Q: What does PBEsol give for MoP in I41md?
A: The resistivity ρ at 300 K is 26 μΩ·cm.

Q: What does BEEF-vdW give for SrRh2GeP in I4mm (remark: doubtful: it relaxed to a cell whose proportions differ from the given one's by over 8%)?
A: The mean atomic volume is 20 Å³ per atom.

Task: estimate the SCAN result for Zr4AlAsN2 in P-6m2.
Answer: E_f -1.4 eV/atom

Task: estimate the PBEsol result for zinc-blende MgTe.
Answer: orientation-averaged phonon thermal conductivity at 300 K 11.02 W m⁻¹ K⁻¹ and average lattice thermal conductivity of the isotopically pure crystal at 300 K 11.37 W m⁻¹ K⁻¹

Task: estimate the HSE06 result for Al2GeTe in I-42d.
Answer: theoretical minimum direct band gap 1.631 eV

Task: estimate the PBEsol result for YAgS2 in P3m1.
Answer: mean atomic volume 22 Å³ per atom

Task: estimate the r2SCAN result for Al2CO in R-3m ((10-10) plane strained biaxially by +2.25%).
Answer: out-of-plane strain ε_⊥ for the (10-10) orientation -1.040 %

Task: estimate the r2SCAN+D3(BJ) result for InSBr in P3m1.
Answer: mean atomic volume 26 Å³ per atom

Task: estimate the r2SCAN result for YCuS2 in P-421m.
Answer: theoretical bandgap 1.5 eV

Task: estimate the MACE-MPA-0 (machine-learned potential) result for Mg4SnSb in P4/mmm.
Answer: lowest optical phonon frequency at Γ (imaginary shown as negative) 63.78 cm⁻¹

Task: estimate the PBEsol result for ZnIn4N4S in R3m ((0001) plane strained biaxially by +2%).
Answer: strain energy 9.597 meV/atom and average of the two in-plane principal stresses (tension taken as positive) 4.641 GPa

Q: What does PET-MAD-S 1.6 (machine-learned potential) give for HfZr3Nb2N6 in P-6m2?
A: The lowest optical phonon frequency at Γ (imaginary shown as negative) is 75.76 cm⁻¹.

Task: estimate the MACE-MPA-0 (machine-learned potential) result for Zr3CuAu2Ga3Sn3 in P-1.
Answer: E_f -0.4 eV/atom

Q: What does vdW-DF-C09 give for PdO2F in C2221 (using the NiO2F cell parameters)?
A: The DOS within ~0.2 eV of E_F is 0.391 states/eV per atom.

Q: What does SevenNet-0 (machine-learned potential) give for WO3 in Pbcn (at 6 GPa)?
A: The mean atomic volume is 13 Å³ per atom.
Experiment gives WO3 (P21/c) at ambient pressure a volume of 13.24 Å³/atom (diffraction).

Task: estimate the r2SCAN+D3(BJ) result for Mg2SnS3O in Cm (remark: doubtful).
Answer: ε_s 10

Q: What does HSE12s give for Hf3TeSe5 in P31m?
A: The theoretical minimum direct band gap is 1.794 eV.

Q: What does PBEsol give for MoPd4 in I4/m?
A: The DOS within ~0.2 eV of E_F is 0.815 states/eV per atom, the Hill-averaged shear modulus G_H is 94.79 GPa, the E_VRH is 250.5 GPa, the C11 is 337.9 GPa, the C12 is 164.4 GPa and the C13 is 194.4 GPa.

Task: estimate the MACE-MPA-0 (machine-learned potential) result for Nb2Co3Ni3 in C222.
Answer: mean atomic volume 12 Å³ per atom

Task: estimate the PBEsol result for ScAuS2 in R-3m.
Answer: directionally averaged hole effective mass (harmonic mean) 0.386 m0, Hill-averaged shear modulus G_H 17.29 GPa, E_VRH 47.93 GPa, C11 78.23 GPa and C12 35.17 GPa

Task: estimate the PBEsol result for Zr3GeO8 in I-42m ((110) plane strained biaxially by +1%) (remark: without LO-TO splitting).
Answer: highest-frequency Γ mode without LO–TO splitting 732 cm⁻¹

Q: What does r2SCAN give for Na2AgCl3 in Immm?
A: The lowest optical phonon frequency at Γ (imaginary shown as negative) is 62.06 cm⁻¹, the direction-averaged optical dielectric constant is 2.987 and the n_avg (long-wavelength limit, mean over directions) is 1.728.

Task: estimate the LDA result for CoS2 in Pnnm (remark: doubtful).
Answer: mean atomic volume 13 Å³ per atom
In the lab, CoS2 (Pa-3) shows a volume of 14.16 Å³/atom (295 K, diffraction).

Task: estimate the LDA result for TaPtAl in F-43m (uniaxially strained by -3.6% along [110]).
Answer: theoretical bandgap 0.0 eV

Task: estimate the PBEsol result for Rb2TeS2 in Cmc21 (remark: without LO-TO splitting).
Answer: highest-frequency Γ mode without LO–TO splitting 317 cm⁻¹

Task: estimate the r2SCAN result for HfZrMo2Si2 in I4mm (remark: without LO-TO splitting).
Answer: highest-frequency Γ mode without LO–TO splitting 360 cm⁻¹

Task: estimate the r2SCAN result for Pd3In2 in I4/mmm (using the Pd3Al2 cell parameters).
Answer: lowest optical phonon frequency at Γ (imaginary shown as negative) 128.5 cm⁻¹

Task: estimate the LDA result for Rb2Na2TiTe4 in C222.
Answer: directionally averaged hole effective mass (harmonic mean) 0.892 m0

Q: What does PBEsol give for SrPb5Se6 in C2/m (remark: doubtful)?
A: The direction-averaged optical dielectric constant is 16.27 and the n_avg (long-wavelength limit, mean over directions) is 4.034.

Q: What does HISS give for Mo5RuRhAl in Pmm2?
A: The theoretical bandgap is 0.0 eV.

Task: estimate the HSE06 result for NiCu2 in P-3m1 (uniaxial [11-20] strain of +2.25%, laterally clamped).
Answer: lowest optical phonon frequency at Γ (imaginary shown as negative) 100.1 cm⁻¹

Task: estimate the r2SCAN result for BaCd3Sn2O8 in Pm.
Answer: mean atomic volume 14 Å³ per atom